DFT results

Task: estimate the PBEsol result for GeSiO4 in C2 (+0.75% biaxial strain in the (001) plane) (remark: doubtful).
Answer: direction-averaged hole mass m_h (harmonic mean) 4.504 m_0

Task: estimate the WC result for In2Cu3ScO6 in C2/m (biaxially strained by -0.8% in the (001) plane) (remark: doubtful).
Answer: direction-averaged hole mass m_h (harmonic mean) 3.070 m_0

Task: estimate the PBEsol result for an isolated sheet of Ga4Se3S (remark: doubtful).
Answer: direction-averaged hole mass m_h (harmonic mean) 3.148 m_0

Task: estimate the LDA result for monoclinic ZrO2 in P21/c (+2% uniaxial strain along [001], other dimensions held) (remark: doubtful).
Answer: direction-averaged hole mass m_h (harmonic mean) 2.721 m_0

Q: What does WC give for LiNaS2 in P3m1 (biaxially strained by +1.5% in the (0001) plane)?
A: The direction-averaged hole mass m_h (harmonic mean) is 1.246 m_0.

Q: What does PBE give for an isolated sheet of ReVSe4 (using the VReS4 cell parameters)?
A: The direction-averaged hole mass m_h (harmonic mean) is 1.191 m_0.

Q: What does PBEsol give for B2 CsI (under 4 GPa) (remark: doubtful)?
A: The direction-averaged hole mass m_h (harmonic mean) is 0.705 m_0.

Q: What does optB88-vdW give for Sr2HfZrO6 in Pmm2 (at 3 GPa) (remark: doubtful: this method may have relaxed the cell to another structure than the given one)?
A: The direction-averaged hole mass m_h (harmonic mean) is 1.239 m_0.

Q: What does PBE give for ZrHf3S8 in P-4m2?
A: The direction-averaged hole mass m_h (harmonic mean) is 0.393 m_0.

Task: estimate the LDA result for Zn2CdMgO4 in Imm2 (remark: doubtful: the cells may differ in a second way, such as a distortion that only some of them made, so their differences needn't come from the stated change).
Answer: direction-averaged hole mass m_h (harmonic mean) 1.181 m_0 and relative energy vs. P4/mmm ordering -4.702 meV atom⁻¹

Task: estimate the LDA result for SnSi5Ge6 in Pm (+1.6% uniaxial strain along [100]) (remark: doubtful: the gap is so narrow that the bands may be inverted).
Answer: direction-averaged hole mass m_h (harmonic mean) 0.116 m_0

Q: What does r²SCAN give for AlYBN3 in P3m1?
A: The direction-averaged hole mass m_h (harmonic mean) is 0.936 m_0.

Task: estimate the PBE result for TiSiC2 in P63mc.
Answer: direction-averaged hole mass m_h (harmonic mean) 0.680 m_0

Task: estimate the vdW-DF-C09 result for rhombohedral CrBr3 (biaxially strained by -1% in the (0001) plane).
Answer: direction-averaged hole mass m_h (harmonic mean) 2.716 m_0 and max. atomic spin moment m_s 3.056 Bohr magnetons
Measurements on CrBr3 (R-3) find an ordered moment of 2.74 μB (for Cr, extrapolated to 0 K, by neutron diffraction, on a powder).

Task: estimate the PBE result for an isolated sheet of BiAsSe2Te (biaxially strained in plane by -1%) (remark: doubtful).
Answer: direction-averaged hole mass m_h (harmonic mean) 0.696 m_0

Task: estimate the mBJ result for LaKSiS4 in P2_1/m (biaxially strained by -1.2% in the (001) plane) (remark: doubtful).
Answer: direction-averaged hole mass m_h (harmonic mean) 0.789 m_0